Calculated properties

Within r2SCAN, Sn₃Ge₁₂Si (space group #160) (biaxial ε_∥ = -1.6%, (0001) plane) is found to have a volume of 24.3 Å³ per atom.

La₂SiBr₂ (space group #164) was studied in PET-OMAD-S+D3(BJ) (machine-learned potential), where its volume equals 30.0 Å³ per atom.

Within SevenNet-l3i5 (machine-learned potential), Mn2AlGa (space group P4/mmm) is found to have a volume of 13.3 Å³ per atom.

Within HSE06+D3, In₄Ga₂Te₃Se₃ (space group #156) (at a pressure of 2 GPa) is found to have a volume of 29.0 Å³ per atom.

Pb₂Cd₃SeTe₄ (space group #107) (at a pressure of 6 GPa) was studied in SOGGA11, where its volume equals 26.6 Å³ per atom.

Within PET-MAD-S 1.6 (machine-learned potential), the tin cadmium telluride Sn₄CdTe₅ (space group #187) is found to have a volume of 38.7 Å³ per atom.

the Ta-Mo compound Ta₃Mo₄ (space group #160) was studied in SevenNet-0 (machine-learned potential), where its volume equals 16.8 Å³ per atom.

Within SevenNet-l3i5 (machine-learned potential), HgIn7 (space group Fm-3m) is found to have a volume of 27.5 Å³ per atom.

Within r2SCAN, the magnesium copper fluoride Mg₂CuF₈ (space group #12) is found to have a volume of 10.8 Å³ per atom.

Within CHGNet 0.3.0 (machine-learned potential), NaLiMgZrSe₄ (space group #10) (uniaxial [100] strain of -1%) is found to have a volume of 22.5 Å³ per atom.

the Ta-In compound Ta₈In (space group #139) was studied in PET-OMat-S (machine-learned potential), where its volume equals 18.7 Å³ per atom.

C₂₀H₁₆Br₂ (space group #2) (biaxial ε_∥ = -0.8%, (001) plane) was studied in r²SCAN+rVV10, where its volume equals 10.1 Å³ per atom. Experiment gives unstrained C20H16Br2 (P-1) a volume of 10.60 Å³/atom (133 K, diffraction).

Within HSE06, the Ca-Cd compound Ca₅Cd (space group #12) (remark: doubtful: it relaxed to a cell whose proportions differ from the given one's by over 8%) is found to have a volume of 39.1 Å³ per atom.

Within GFN1-xTB (tight binding), TiO₂ (titanium dioxide) (space group #194) (at a pressure of 6 GPa) is found to have a volume of 19.7 Å³ per atom. In the lab, TiO2 (P42/mnm) at ambient pressure shows a volume of 10.38 Å³/atom (diffraction).

Within HSE06, the cesium niobium sulfide CsNbS₂ (space group #187) is found to have a volume of 22.2 Å³ per atom.

the Ti-Ni compound TiNi₃ (space group #59) was studied in BEEF-vdW, where its volume equals 12.0 Å³ per atom. Measurements on TiNi3 (P63/mmc) find a volume of 11.67 Å³/atom (diffraction).

the molybdenum tungsten nitride MoWN₄ (space group #187) (biaxial ε_∥ = +2%, (112̄0) plane) was studied in r2SCAN, where its volume equals 9.8 Å³ per atom.

Within PET-MAD-S 1.6 (machine-learned potential), LiAg₂PSe₄ (space group #82) is found to have a volume of 24.1 Å³ per atom.

the sodium zinc arsenide Na₄ZnAs₂ (space group #166) was studied in SOGGA, where its volume equals 26.3 Å³ per atom.

Within SevenNet-l3i5 (machine-learned potential), the Pd-Pt compound PdPt₄ (space group #12) is found to have a volume of 15.6 Å³ per atom.

Fe3CoSi4 (space group R3) (+1.2% biaxial strain in the (0001) plane) was studied in r2SCAN (remark: doubtful), where its volume equals 11.0 Å³ per atom.

the tin zinc selenide SnZnSe₂ (space group #156) (at a pressure of 2 GPa) was studied in PET-OMAD-S+D3(BJ) (machine-learned potential), where its volume equals 24.1 Å³ per atom.

Within HISS, Hf₂CAs (space group #194) (biaxial ε_∥ = -1%, (0001) plane) is found to have a volume of 15.5 Å³ per atom.

Within PET-OMat-S (machine-learned potential), the Ru-Ni compound Ru₅Ni₃ (space group #229) is found to have a volume of 12.9 Å³ per atom.